wolframite indium orthotantalate by HSE06 -> calculated minimum direct band gap 5.53 eV
zinc orthogermanate in Pnma by HSE06 -> calculated minimum direct band gap 4.01 eV, calculated electronic band gap E_g with SOC included 4.01 eV [measured: Zn2GeO4 (R-3): band gap = 4.68 eV; Zn2GeO4 (willemite, R-3): band gap = 4.6 eV]
Zn2SnS4 in I-4 by r2SCANh -> calculated minimum direct band gap 2.61 eV, calculated electronic band gap E_g with SOC included 2.59 eV, density ρ 4.01 g/cm3, energy above the lowest-energy combination of other phases 42 meV/atom
BeSiSb2 in I-42d by HSE06 -> calculated minimum direct band gap 1.35 eV
Ho6TaO12 in R-3 by HSE06 (remark: 4f levels left out) -> calculated minimum direct band gap 1.68 eV
KLiTe in P4/nmm by HSE06+D3 -> calculated minimum direct band gap 3.67 eV, density ρ 3.53 g/cm3, energy above the lowest-energy combination of other phases -69 meV/atom
LuAgSe2 in P2_12_12_1 by HSE06 -> calculated minimum direct band gap 2.12 eV, density ρ 7.54 g/cm3, energy above the lowest-energy combination of other phases -6 meV/atom [measured: density = 7.64 g/cm³ (orthorhombic, AgErSe2 type, X-ray density)]
LiOH·H2O in C2/m by HSE06 -> calculated minimum direct band gap 6.79 eV
ordered Cd0.25Zn0.75O in P-43m by HSE06 -> calculated minimum direct band gap 1.91 eV [measured: Cd0.25Zn0.75O (alloy, P63mc): band gap = 2.46 eV (film, near-band-edge luminescence)]
Sr4GeN4 in C2/c by r2SCAN -> calculated minimum direct band gap 1.51 eV
Cu2ZnSnTe3Se in Cm by HSE06 -> calculated minimum direct band gap 0.54 eV
BaBi2O4 in C2/m by HSE06+D3 -> calculated minimum direct band gap 3.71 eV, calculated electronic band gap E_g with SOC included 3.53 eV, density ρ 8.05 g/cm3, energy above the lowest-energy combination of other phases -11 meV/atom
CuSiON in Cmce by HSE06 -> calculated minimum direct band gap 2.52 eV, density ρ 4.16 g/cm3, energy above the lowest-energy combination of other phases 80 meV/atom
layered perovskite Ca3Ti2O7 by HSE06 -> calculated minimum direct band gap 4.16 eV, density ρ 3.83 g/cm3, energy above the lowest-energy combination of other phases 25 meV/atom [measured: band gap = 3.94 eV (single crystal, 300 K, optical absorption), density = 3.75 g/cm³ (annealed at 1200 C)]
ordered GaSe0.5S0.5 in P-3m1 by HSE06 -> calculated minimum direct band gap 2.27 eV
PbSnO4 in P3121 by HSE06 -> calculated minimum direct band gap 2.26 eV
CuHg2BS4 in I-4 by HSE06 -> calculated minimum direct band gap 1.33 eV, density ρ 6.49 g/cm3, energy above the lowest-energy combination of other phases 29 meV/atom
MgCoF6 in R-3 by HSE06 -> calculated minimum direct band gap 3.10 eV
Ca2HgZnS4 in I-42m by HSE06 -> calculated minimum direct band gap 2.70 eV, calculated electronic band gap E_g with SOC included 2.54 eV
orthorhombic bismuth orthotantalate by HSE06+D3 -> calculated minimum direct band gap 4.59 eV, density ρ 9.33 g/cm3, energy above the lowest-energy combination of other phases -33 meV/atom [measured: BiTaO4 (P-1): band gap = 2.77 eV (powder, UV-visible diffuse reflectance); BiTaO4 (phase not stated): density = 9.149 g/cm³ (from XRD lattice parameters)]
SrLa2O4 in Fd-3m by HSE06 -> calculated minimum direct band gap 5.14 eV
corundum-type indium sesquioxide by HSE06 -> calculated minimum direct band gap 2.78 eV, density ρ 7.27 g/cm3, energy above the lowest-energy combination of other phases 26 meV/atom [measured: density = 7.3115 g/cm³ (α, corundum); In2O3 (Ia-3): optical gap = 3.75 eV (undoped)]
Y2HfO5 in Cmcm by HSE06 -> calculated minimum direct band gap 5.94 eV
TeSe2 in C2 by HSE06 -> calculated minimum direct band gap 0.79 eV, calculated electronic band gap E_g with SOC included 0.66 eV